Simulation summary

Formula & Symmetry & Case & Theory & Remark & Theoretical band gap [eV] & observed \\
\hline
ordered Ba$_{0.5}$Ca$_{0.5}$ZrO$_{3}$ & P4/mmm & - & DFT-PBE & - & 3.12 & - \\
Zn$_5$MgO$_6$ & P3m1 & - & DFT-PBE & - & 0.97 & - \\
SnS$_2$ & - & free-standing 2D crystal, +4% in-plane biaxial strain & DFT-PBE & - & 1.56 & - \\
ScGaAlN3 & P3m1 & - & HSEsol & - & 2.51 & - \\
Ge3Si11 & R3m & - & DFT (LDA) & - & 0.22 & - \\
In$_3$GaN$_4$ & P$\bar{4}$3m & - & DFT (LDA) & - & 0.00 & - \\
lithium niobite (NbLiO$_2$) & - & +3% biaxial strain parallel to (0001), zero out-of-plane strain & PBE0@PBE & - & 2.82 & - \\
Al$_4$P$_3$As & R3m & +6.75% [1$\bar{1}$00]/[0001] shear strain & r²SCAN+D3(BJ) & - & 1.40 & - \\
BeHgZn2Te4 & Pmm2 & Pmm2 ordered phase, 29% dissimilar pairs & HSE06@PBE & - & 1.77 & - \\
ZrHfN$_2$ & P$\bar{6}$m2 & (0001) in-plane biaxial strain of +0.8% & DFT-PBE & - & 0.00 & - \\
löllingite-type RuAs$_2$ & - & +0.5% [010] uniaxial strain & DFT-PBEsol & doubtful: the k-points may have missed a band edge, or a crossing of bands & 0.44 & unstrained RuAs2 (Pnnm): band gap = 0.69 eV (powder, temperature-dependent resistivity) \\
BiLiO$_3$ & R$\bar{3}$ & at the lattice parameters of LiNbO$_3$ & DFT-PBEsol & - & 1.40 & unstrained BiLiO3 (Pccn): optical gap = 1.8 eV (diffuse reflectance) \\
Hf$_2$PbSrO$_6$ & P4/mmm & - & B3LYP & - & 4.87 & - \\
VZnSrO$_4$ & I4mm & - & DFT-PBEsol & - & 0.00 & - \\
ScNaTe$_2$ & I4/mcm & - & DFT-PBEsol & - & 0.66 & ScNaTe2 (R-3m): band gap = 1.2 eV (powder, optical absorption) \\
GaAs & - & -3% biaxial strain parallel to (001), zero out-of-plane strain & PBE0@PBE & - & 1.90 & unstrained GaAs (zincblende, F-43m): band gap = 1.43 eV \\
tetragonal TiBaO$_3$ & - & (001) in-plane biaxial strain of +2% & DFT-HSE06 & - & 3.23 & unstrained TiBaO3 (perovskite, P4mm): band gap = 3.22 eV \\
AlGa$_3$AsP$_2$Sb & Amm2 & - & HSE06@PBE & - & 1.14 & - \\
Al5P3As2 & R3m & +2% uniaxial strain along [0001] & HSEsol & - & 1.81 & - \\
NiO & - & free-standing 2D crystal, +1% in-plane biaxial strain & DFT-HSE06 & doubtful: the run may have ended in a false, metastable or unconverged electronic or spin state & 0.00 & - \\
α-KHF$_2$ & I4/mcm & -1.5% [100] uniaxial strain & DFT-PBE & - & 6.91 & - \\
Sc4In2SbAs & P4/mmm & - & LAK & - & 0.00 & - \\
BiSn & Fm-3m & +2% uniaxial strain along [110], other dimensions held & RPBE & - & 0.00 & - \\
PbCdTe$_2$ & P$\bar{4}$m2 & - & DFT-HSE06 & - & 1.10 & - \\